DFT results

* GaZnAg6 in No. 187, at 3 GPa: GGA-PBEsol cell volume per atom 15.7 Å3/atom
* Fe5Co6Ga in Cmmm: r²SCAN cell volume per atom 11.5 Å3/atom
* S (sulfur) in No. 136, at 4 GPa: optB88-vdW cell volume per atom 20.4 Å3/atom; vs measured: S (Fddd) at ambient pressure: volume = 25.52 Å³/atom (diffraction)
* LuSe5 in No. 63, biaxially strained by -1.5% in the (010) plane: r2SCAN+D3(BJ) cell volume per atom 26.1 Å3/atom
* SnKTe2 in No. 140: GGA-PBEsol cell volume per atom 33.0 Å3/atom
* InNiF6 in R-3, spins ferromagnetic: GGA-PBEsol cell volume per atom 12.6 Å3/atom
* Rb2KCs3O6 in No. 44, biaxially strained by +2.4% in the (001) plane: r²SCAN cell volume per atom 24.8 Å3/atom
* ZrGeSi4N8 in No. 82: GGA-PBEsol cell volume per atom 10.8 Å3/atom
* Zn4HgCdSe6 in No. 156: GGA-PBEsol cell volume per atom 24.4 Å3/atom
* CrSCl (chromium sulfide chloride) in No. 156: rev-vdW-DF2 cell volume per atom 19.3 Å3/atom
* TiZrSrBaO6 in No. 216: GGA-PBEsol cell volume per atom 13.2 Å3/atom
* Al2LaBaO6 in No. 123: GGA-PBEsol cell volume per atom 11.4 Å3/atom